Computed values

LDA gives ZrCl4 in P2/c (at a pressure of 2 GPa) a calculated band gap of 3.0 eV.

PBEsol gives GeZrN2 in P4/mmm a bulk modulus of 199 GPa.

LDA predicts that ZrSnS4 in P-3m1 has a calculated band gap of 0.8 eV.

RPBE gives MnS2 in Pnnm (+1.5% biaxial strain parallel to (001)) (remark: doubtful) a density of states within about 0.2 eV of the Fermi level of 0.282 states/eV per atom.

PBEsol gives CrAuO2 in R-3m (at a pressure of 10 GPa) an elastic constant C44 of 25.95 GPa, a Poisson's ratio (Hill average) of 0.385, a longitudinal speed of sound in a polycrystal of 5.447 km/s, a transverse speed of sound in a polycrystal of 2.358 km/s and an elastic Debye temperature of 354.7 K.

PBE+rVV10L predicts that VNbO4 in Cmmm (+3% biaxial strain in the (010) plane, other dimensions held) has a density of states within about 0.2 eV of the Fermi level of 0.571 states/eV per atom, a spin polarisation near the Fermi level of 86.33 % and a largest spin moment on one atom of 1.599 μB.

r2SCAN gives Bi2TaSbO8 in Immm a lattice constant a of 6.529 Å, a lattice constant b of 7.156 Å, a lattice constant c of 7.316 Å, a density of 8.245 g/cm³ and a mean distance to the nearest neighbour of 2.036 Å.

r2SCAN predicts that FeTaO4 in P21/c (remark: not the ground state) has a lattice constant a of 5.585 Å, a lattice constant b of 4.703 Å, a lattice constant c of 5.607 Å, a density of 7.429 g/cm³, a mean distance to the nearest neighbour of 1.981 Å and a β of the conventional cell of 114.0 °.

WC predicts that Pt2Al3 in P-3m1 (at a pressure of 15 GPa) has a calculated band gap of 0.0 eV.

optB88-vdW gives K2CoI4 in P21/m (+0.8% biaxial strain parallel to (001)) a net moment of 0.4 μB per atom.

PBE predicts that tetragonal KHF2 (-1.5% [100] uniaxial strain) has a volume of 14 Å³ per atom. When unstrained KHF2 (I4/mcm) is measured, the volume is 13.68 Å³/atom (diffraction).

RPBE gives Ti2NbVO8 in Cmm2 (at 3 GPa) a density of states within about 0.4 eV of the Fermi level of 0.377 states/eV per atom, a spin polarisation near the Fermi level of 78.46 % and a largest spin moment on one atom of 1.464 μB.